First-principles data

| compound | symmetry | system | theory | remark | highest Γ-point phonon frequency [cm-1] | lab value |
|---|---|---|---|---|---|---|
| WNb | Pm-3m | - | rev-vdW-DF2 | without LO-TO splitting | 233 | - |
| anatase HfO2 | I41/amd | +1% biaxial strain in the (001) plane, other dimensions held | vdW-DF | without LO-TO splitting | 601 | unstrained HfO2 (P21/c): highest zone-centre phonon = 773 cm⁻¹ (Raman scattering) |
| hexagonal LaBr3 | P63/m | +1.2% biaxial strain in the (0001) plane | PBEsol | without LO-TO splitting | 154 | - |
| Al2CaO6Zr | P4/mmm | - | SCAN | without LO-TO splitting | 845 | - |